crystal  space group  case  functional  remark  result  experiment
LiCl  P63mc  -0.8% uniaxial strain along [0001]  RPBE  -  volume 22.6 Å³/atom  unstrained LiCl (Fm-3m): volume 17.00 Å³/atom (diffraction)
fcc platinum  -  -  DFT (LDA)  -  D(E) averaged from about 0.2 eV below to about 0.2 eV above E$_F$ 1.753 states/eV per atom; average Fermi velocity 4.415 10⁵ m/s  -
La$_2$OSe$_2$  P2$_1$/c, monoclinic  (001)-plane biaxial strain: +1.6%  PET-MAD-S 1.6 (machine-learned potential)  -  E$_{strain}$ 3.681 meV atom⁻¹; mean in-plane stress (negative in compression) 1.529 GPa  -
ordered Ga$_2$Sb$_{0.5}$P$_{1.5}$As  Cm, monoclinic  -  GFN1-xTB (tight binding)  without LO-TO splitting  ω$_{max}$(Γ) 341 cm-1  -